Task: estimate the DFT (PBEsol) result for ZrTaC (space group C2/m).
Answer: atomic volume 15 Å³ per atom

Task: estimate the SG4 result for ordered HgSe0.75S0.25 (space group Amm2).
Answer: atomic volume 30 Å³ per atom

Task: estimate the rVV10 result for Cu2SnBr6 (space group R-3) (at 2 GPa).
Answer: atomic volume 26 Å³ per atom

Task: estimate the vdW-DF2 result for La2Te2S (space group R-3m).
Answer: atomic volume 39 Å³ per atom

Task: estimate the vdW-DF-cx result for Hf2N2S (space group P-3m1) (uniaxially strained by +0.75% along [0001]).
Answer: atomic volume 14 Å³ per atom

Task: estimate the r²SCAN+rVV10 result for Ra2YMoO6 (space group Fm-3m).
Answer: atomic volume 15 Å³ per atom

Q: What does DFT (PBEsol) give for magnesium oxide (space group Fm-3m)?
A: The atomic volume is 9 Å³ per atom.
In experiments on MgO (Fm-3m), the volume is 9.33 Å³/atom (diffraction).

Task: estimate the r2SCAN meta-GGA result for Cs2KMoBrF5 (space group I4mm) ((001) biaxial strain, ε = -3%).
Answer: atomic volume 24 Å³ per atom